PET-OMat-S (machine-learned potential) gives Ru$_{2}$N (#166) a volume per atom of 11 Å3/atom.
PET-MAD-S 1.6 (machine-learned potential) gives SnS$_{2}$ (#43) a volume per atom of 28 Å3/atom.
PBE gives corundum-type Ti2O3 (R-3c) a volume per atom of 11 Å3/atom. When Ti2O3 (R-3c) is measured, the volume is 10.53 Å³/atom (diffraction).
PBEsol+D3(BJ) predicts that GaAlO$_{3}$ (#161) has a volume per atom of 9 Å3/atom.